First-principles data

r2SCAN meta-GGA run on K2PdTe2 in Immm finished: volume = 32.8 Å³/atom
r2SCAN meta-GGA run on Zr4GaN2 in Cmcm finished: volume = 15.7 Å³/atom
r2SCAN meta-GGA run on Pd3Zn in P4/mmm finished: volume = 14.4 Å³/atom
HSE06+D3 run on LiCuIn2Te4 in I-4 finished: volume = 29.8 Å³/atom
r2SCAN+rVV10 run on MnFeGa2 in I4/mmm finished: volume = 13.3 Å³/atom
r2SCAN meta-GGA run on Rh5B2 in C2/c finished: volume = 11.7 Å³/atom
r2SCAN+rVV10 run on FeSi4P4 in P1 finished: volume = 15.8 Å³/atom
r2SCAN+U run on Mn3Pt34O40 in I4/mmm finished: volume = 12.8 Å³/atom
r2SCANh run on Ca2Ti3O8 in C2/m finished: volume = 12.2 Å³/atom
r2SCAN meta-GGA run on Ga3AlP4 in P-43m finished: volume = 20.3 Å³/atom
r2SCAN meta-GGA run on Y3MnNi8 in R3m finished: volume = 14.3 Å³/atom
r2SCAN+rVV10 run on GdAgTe2 in P-421m finished: volume = 29.8 Å³/atom
r2SCAN meta-GGA run on TaCoNi2 in Amm2 finished: volume = 11.9 Å³/atom
DFT (PBEsol) run on Tm3Ru2Ge3 in Cmcm finished: volume = 18.8 Å³/atom
r2SCAN+rVV10 run on KSrN4 in C2/m finished: volume = 16.4 Å³/atom
r2SCAN+rVV10 run on K3In4Bi4 in C2/m finished: volume = 34.6 Å³/atom
r2SCAN meta-GGA run on Zr5AlPb2 in I4/mcm finished: volume = 22.4 Å³/atom
PBE0 run on monoclinic HfO2 in P21/c finished: volume = 11.6 Å³/atom [experimental value: volume 11.53 Å³/atom (diffraction)]
r2SCAN meta-GGA run on Sr2Nb2O7 in P-1 finished: volume = 14.9 Å³/atom [experimental value: Sr2Nb2O7 (Cmc21): volume 13.58 Å³/atom (diffraction)]
r2SCAN+rVV10 run on Ca2ZrO4 in Pbam finished: volume = 13.1 Å³/atom
r2SCAN meta-GGA run on In2Ti6Si2O(PO4)12 in R-3 finished: volume = 13.2 Å³/atom
r2SCAN+rVV10 run on BiSc3Te2 in Cmcm finished: volume = 26.1 Å³/atom
r2SCAN meta-GGA run on Ca2MgBi2 in Cmc21 finished: volume = 31.7 Å³/atom
HSE06 hybrid DFT run on Cd4Ta2O9 in P-3c1 finished: volume = 13.0 Å³/atom